Computed values

tetragonal manganese distannide (I4/mcm, No. 140) / DFT (PBEsol) / site-resolved spin magnetic moment of Mn 2.21 μ_B; vs lab value: ordered moment = 2.33 μB (for Mn, neutron diffraction)
MnAl2O4 spinel (Fd-3m) / vdW-DF-cx / site-resolved spin magnetic moment of Mn 3.84 μ_B; vs lab value: ordered moment = 3.3 μB (spinel, for Mn, neutron diffraction)
thortveitite-type manganese pyrophosphate / DFT (PBEsol) / site-resolved spin magnetic moment of Mn 4.09 μ_B
tetragonal MnNi intermetallic (P4/mmm, No. 123) / BLYP / site-resolved spin magnetic moment of Mn 3.14 μ_B / site-resolved spin magnetic moment of Ni 0.00 μ_B; vs lab value: MnNi (tetragonal, P4/mmm): ordered moment = 4 μB (for Mn, 0 K)
hexagonal manganese molybdenum oxide Mn₂Mo₃O₈ (P6₃mc, No. 186) / r2SCAN+D4 / site-resolved spin magnetic moment of Mn 4.05 μ_B / site-resolved spin magnetic moment of Mo 0.01 μ_B; vs lab value: ordered moment = 4.2 μB (for Mn, 2 K, neutron powder diffraction)
vuorelainenite (MnV₂O₄) / DFT (PBEsol) / site-resolved spin magnetic moment of Mn 3.56 μ_B / site-resolved spin magnetic moment of V 1.23 μ_B; vs lab value: ordered moment = 4.2 μB (for Mn, roughly, at 5 K, by neutron diffraction, on a powder), ordered moment = 1.3 μB (for V, roughly, at 5 K, by neutron diffraction, on a powder)
ZnMn2O4 (I41/amd) / r2SCAN0 / site-resolved spin magnetic moment of Mn 3.35 μ_B
alpha-manganese sulfate / HSEsol / site-resolved spin magnetic moment of Mn 4.21 μ_B; vs lab value: ordered moment = 4.8 μB (for Mn, 4.2 K, neutron powder diffraction)
spessartine (Mn₃Al₂Si₃O₁₂) / SCAN / site-resolved spin magnetic moment of Mn 4.32 μ_B
perovskite terbium manganite / r2SCANh (remark: 4f moments left out) / site-resolved spin magnetic moment of Mn 3.27 μ_B; vs lab value: ordered moment = 3.95 μB (for Mn, the largest moment in an elliptical cycloid, at 12 K, by neutron diffraction, on a powder)
rhombohedral manganese bismuth telluride (R3̄m, No. 166) / DFT (PBE) / site-resolved spin magnetic moment of Mn 4.26 μ_B; vs lab value: ordered moment = 4.04 μB (for Mn, 10 K, neutron powder diffraction)
K2Mn(SO4)2·2H2O (P-1), on the r2SCAN+U structure / r2SCAN with its own U and V / site-resolved spin magnetic moment of Mn 4.33 μ_B
NaMnF3 (Pnma) / r2SCAN+D4 / site-resolved spin magnetic moment of Mn 4.21 μ_B
ilmenite-type manganese titanate / r2SCAN+D3 (remark: D3 may have made this false) / site-resolved spin magnetic moment of Mn 4.06 μ_B; vs lab value: ordered moment = 4.55 μB (trigonal, for Mn, 4.2 K)
rhombohedral manganese phosphorus triselenide (R3̄, No. 148), on the r2SCAN+rVV10 structure / PBEsol with its own U and V / site-resolved spin magnetic moment of Mn 4.53 μ_B; vs lab value: ordered moment = 3.6 μB (for Mn, 1.5 K, neutron powder diffraction)
cubic perovskite rubidium manganese fluoride / B3LYP / site-resolved spin magnetic moment of Mn 4.27 μ_B
triclinic lanthanum copper manganese sulfide La₄Cu₆MnS₁₀ (P1̄, No. 2) / LAK / site-resolved spin magnetic moment of Mn 4.42 μ_B
tetragonal dimanganese antimonide (P4/nmm, No. 129) / r2SCAN+rVV10 / site-resolved spin magnetic moment of Mn 4.19 μ_B; vs lab value: ordered moment = 3.9 μB (for Mn, site II, neutron diffraction)
α-MnS (Fm-3m) / LAK / site-resolved spin magnetic moment of Mn 4.38 μ_B; vs lab value: ordered moment = 5 μB (α, for Mn, 4.2 K)
braunite Mn₇SiO₁₂ / PBE+D3 (remark: D3 may have made this false) / site-resolved spin magnetic moment of Mn 3.90 μ_B
hübnerite (manganese tungstate) / DFT (PBE) / site-resolved spin magnetic moment of Mn 3.97 μ_B; vs lab value: ordered moment = 4.42 μB (for Mn)
hexagonal Mn₃Sn intermetallic (P6₃/mmc, No. 194) / rev-vdW-DF2 / site-resolved spin magnetic moment of Mn 2.41 μ_B; vs lab value: ordered moment = 3 μB (hexagonal, AB-stacked breathing kagome, for Mn, neutron diffraction)
trigonal strontium manganese arsenide SrMn₂As₂ (P3̄m1, No. 164) / B3LYP / site-resolved spin magnetic moment of Mn 4.26 μ_B; vs lab value: ordered moment = 3.6 μB (trigonal CaAl2Si2-type, for Mn, neutron diffraction)
Cu₂MnAl Heusler alloy / LAK / site-resolved spin magnetic moment of Mn 3.90 μ_B; vs lab value: ordered moment = 3.7 μB (for Mn, 77 K, neutron diffraction)